Computed values

Q: What does rev-vdW-DF2 give for SeSnTe4Zn4 (P4mm)?
A: The cell volume per atom is 26.7 Å^3/atom.

Q: What does PBEsol give for Sc3Si2Cl (P-3m1)?
A: The cell volume per atom is 19.7 Å^3/atom.

Task: estimate the PBE result for WMoGeSi3 (Amm2).
Answer: cell volume per atom 14.1 Å^3/atom

Task: estimate the PBEsol+D3 result for InGa3Se4 (P3m1) (-1.5% biaxial strain in the (0001) plane).
Answer: cell volume per atom 24.2 Å^3/atom

Q: What does r2SCAN give for A15 triniobium aluminide (Pm-3n)?
A: The cell volume per atom is 17.4 Å^3/atom.

Task: estimate the PBE result for ordered Sn0.5Ge0.25Si0.25O2 (Cmm2).
Answer: cell volume per atom 10.7 Å^3/atom

Q: What does PET-MAD-S 1.6 (machine-learned potential) give for α-caesium chloride (Pm-3m)?
A: The cell volume per atom is 35.5 Å^3/atom.
Experimentally, it has a volume of 34.84 Å³/atom (diffraction).

Q: What does vdW-DF-C09 give for Fe3Mn3Sn2 (P-6m2)?
A: The cell volume per atom is 13.3 Å^3/atom.

Task: estimate the PET-OMat-S (machine-learned potential) result for CuLa2NiSb4 (P-4m2).
Answer: cell volume per atom 24.7 Å^3/atom

Task: estimate the PBEsol result for α-Cs3Sb2Cl9 (P321) (at 8 GPa).
Answer: cell volume per atom 24.8 Å^3/atom
Experiment gives Cs3Sb2Cl9 (P321) at ambient pressure a volume of 33.68 Å³/atom (diffraction).

Q: What does LDA give for CdO2Sn (P4/nmm)?
A: The cell volume per atom is 15.2 Å^3/atom.

Task: estimate the PBE result for ordered In0.5Ga0.5As0.5Sb0.5 (Pmm2) (+1.6% biaxial strain parallel to (100)).
Answer: cell volume per atom 30.8 Å^3/atom